- MnNi₅Ga₄ [P4/mmm, tetragonal]: r²SCAN electronic DOS in a window of about ±0.2 eV centered on the Fermi energy 0.471 states/eV per atom, DOS spin polarization near EF -15.01 %, largest local magnetic moment (spin contribution) 3.625 μB
- CrBr2 [C2/m]: optB86b-vdW calculated band-gap energy 0.44 eV
- K₂CuC₂O₆ [Fdd2, orthorhombic]: GGA-PBEsol largest local magnetic moment (spin contribution) 0.586 μB
- AuCu₂GaS₄ [I-42m, tetragonal], +1% biaxial strain parallel to (001): r²SCAN volume per atom 19.2 Å3/atom
- ordered BaSn₀.₇₅Ge₂.₂₅ [Cm, monoclinic], uniaxial strain ε = +1.6% along [001]: GGA-PBEsol electronic DOS in a window of about ±0.4 eV centered on the Fermi energy 0.431 states/eV per atom, elastic strain energy 1.505 meV atom⁻¹, uniaxial stress σ (positive in tension) 1.146 GPa
- PbSnZnSe3 [I4mm], at 4 GPa: r2SCAN+rVV10 (remark: doubtful: the average over energy may be far from the value at the Fermi level itself, and can even change the other way) electronic DOS in a window of about ±0.2 eV centered on the Fermi energy 0.103 states/eV per atom
- Ag₅PO₄F₂ [Amm2, orthorhombic], uniaxial strain ε = +1.5% along [100]: HSE volume per atom 14.6 Å3/atom
- TiMnO4 [P21/c], -2% biaxial strain in the (001) plane: PBEsol+DMFT maximum long-time d-shell magnetic moment in the paramagnetic phase 2.916 μB, maximum short-time (τ = 0) d-shell moment 3.123 μB
- YScOS2 [P4/nmm]: MS0 volume per atom 18.9 Å3/atom
- SrAl₂SnO₆ [R32, rhombohedral]: SevenNet-l3i5 (machine-learned potential) formation energy -2.43 eV atom⁻¹
- CsCoCl3 [P63/mmc], +1.5% biaxial strain in the (0001) plane: GGA-PBEsol electronic DOS in a window of about ±0.2 eV centered on the Fermi energy 0.890 states/eV per atom, DOS spin polarization near EF -98.02 %, largest local magnetic moment (spin contribution) 2.434 μB, average in-plane stress (σxx + σyy)/2 (tensile > 0) 0.542 GPa; vs measured: unstrained CsCoCl3 (P63/mmc): ordered moment 3.11 μB (single crystal, for Co, neutron diffraction)
- CsHgNO₃Cl₂ [P6₃/mmc, hexagonal], +1% biaxial strain parallel to (10-10): HSE calculated Eg^dir 4.621 eV, elastic strain energy 0.084 meV atom⁻¹, average in-plane stress (σxx + σyy)/2 (tensile > 0) 0.128 GPa; vs measured: unstrained CsHgNO3Cl2 (P63/mmc): band gap 3.1 eV
- Cd₂Sn₃O₈ [C2/m, monoclinic]: r²SCAN mean Cd-site bond distance (CN = 6) 2.381 Å
- CaPdCl₄ [I4/mcm, tetragonal]: PBEsol+DMFT maximum long-time d-shell magnetic moment in the paramagnetic phase 0.022 μB, maximum short-time (τ = 0) d-shell moment 0.804 μB
- Y₃Ru₂In [P4/mmm, tetragonal], uniaxial strain ε = -1% along [100]: PBEsol+DMFT maximum long-time d-shell magnetic moment in the paramagnetic phase 0.000 μB, maximum short-time (τ = 0) d-shell moment 1.457 μB, quasiparticle mass renormalisation 1.079
- C₆H₁₀O₃ [P3₂, trigonal], 4 GPa: evGW@r2SCAN calculated Eg^dir 8.704 eV
- ε-NbN [P6₃/mmc, hexagonal]: GGA-PBEsol electronic DOS in a window of about ±0.2 eV centered on the Fermi energy 0.568 states/eV per atom
- Cu₂ZnTiS₂Se₂ [P1, triclinic]: GGA-PBEsol conduction-band effective mass 0.73 m₀
- Nb₃SnC [Cmcm, orthorhombic]: PET-MAD-S 1.6 (machine-learned potential) G_Hill 66.62 GPa, Hill-averaged Young's modulus 174.7 GPa, Poisson's ratio (Voigt–Reuss–Hill average) 0.311, polycrystalline P-wave velocity 5.409 km s⁻¹, transverse sound velocity vt of the polycrystalline aggregate 2.832 km s⁻¹, Debye temperature (elastic) 371.4 K
- Hf₃S₄Te₂ [P-3m1, trigonal]: r2SCAN+D3(BJ) electronic DOS in a window of about ±0.2 eV centered on the Fermi energy 0.193 states/eV per atom
- ordered Cd₀.₂₅Mg₀.₅Zn₀.₂₅S [P3m1, trigonal]: AM05 formation energy -1.00 eV atom⁻¹
- Co₆Cu₂AgAl₆ [Fmmm, orthorhombic]: PET-OMat-S (machine-learned potential) formation energy -0.24 eV atom⁻¹
- ordered Pd₄Se₀.₅S₀.₅ [P-4, tetragonal], uniaxial strain ε = +0.8% along [100]: r²SCAN volume per atom 15.4 Å3/atom
- CIn4Cl6O [R3m]: HSE06+D3 calculated band-gap energy 2.86 eV
- A15 V₃Pt: r2SCAN+rVV10 electronic DOS in a window of about ±0.2 eV centered on the Fermi energy 1.375 states/eV per atom
- Rb₃CrTe₄ [I-43m, cubic], -1.5% biaxial strain parallel to (001): r2SCAN+rVV10 electronic DOS in a window of about ±0.2 eV centered on the Fermi energy 0.625 states/eV per atom, DOS spin polarization near EF 98.11 %, largest local magnetic moment (spin contribution) 2.391 μB
- C₅H₅NO₃S [P2₁/c, monoclinic], 6 GPa: rMS-RPBEl conduction-band effective mass 1.67 m₀
- NiCO3 [R-3c]: GGA-PBEsol (remark: not the ground state) total magnetic moment per atom 0.40 Bohr magnetons per atom
- PtCuF4 [Immm]: GGA-PBEsol volume per atom 13.0 Å3/atom
- SrEuAg₂Cu₂Ge₄ [C222, orthorhombic]: r²SCAN formation energy -0.38 eV atom⁻¹
- HfPt₂P₂ [P-3m1, trigonal]: GGA-PBEsol formation energy -0.78 eV atom⁻¹
- Nb₃In [P6₃/mmc, hexagonal]: BLYP electronic DOS in a window of about ±0.2 eV centered on the Fermi energy 1.307 states/eV per atom